Computed values

- AgYSe2 (P3m1): DFT (PBEsol) ΔHf -1.05 eV atom⁻¹
- InGa₅N₆ (R3): PBEsol+D3 (remark: doubtful: it includes the strain energy of another functional's geometry) ΔHf -0.68 eV atom⁻¹
- Ge₂ZrTiO₆ (P4/mmm): DFT (PBE) ΔHf -2.02 eV atom⁻¹
- ZrNiGe₂Si₂ (C2): r2SCAN meta-GGA (remark: doubtful: it includes the strain energy of another functional's geometry) ΔHf 0.00 eV atom⁻¹
- K₆CO (P6̄m2): r2SCAN meta-GGA (remark: doubtful: it includes the strain energy of another functional's geometry) ΔHf 0.34 eV atom⁻¹
- SrCr₄O₉ (Pmmn): PBE+U ΔHf -2.18 eV atom⁻¹
- HgBe₇Te₈ (Pm): DFT (PBEsol) ΔHf -0.28 eV atom⁻¹
- MgCdHg₈Se₁₀ (P3m1): r2SCAN meta-GGA ΔHf -0.40 eV atom⁻¹
- Zr₄TaC₅ (I4/mmm): MS2 (remark: doubtful: it includes the strain energy of another functional's geometry) ΔHf -0.87 eV atom⁻¹
- Al₄SbAs₃ (P4̄3m): DFT (PBEsol) ΔHf -0.32 eV atom⁻¹
- GeSb₂Se₂Te₂ (R3̄m): DFT (PBEsol) ΔHf -0.02 eV atom⁻¹
- Sn₃Sb₄ (P6₃/m): SCAN (remark: doubtful: it includes the strain energy of another functional's geometry) ΔHf 0.24 eV atom⁻¹
- Li₂O (Pn3̄m): WC ΔHf -1.67 eV atom⁻¹ [experiment: Li2O (Fm-3m): formation enthalpy = -598 kJ/mol (298 K, Kubaschewski thermochemical tables)]
- Hf₃Ta (Pmm2): DFT (PBE) (remark: doubtful: it includes the strain energy of another functional's geometry) ΔHf 0.15 eV atom⁻¹
- brookite TiO₂ (Pbca): DFT (PBE) (remark: doubtful: it includes the strain energy of another functional's geometry) ΔHf -3.00 eV atom⁻¹ [experiment: formation enthalpy = -941.8 kJ/mol (brookite, 298 K)]
- BaCaZr2O6 (I-42m): DFT (PBEsol) ΔHf -3.36 eV atom⁻¹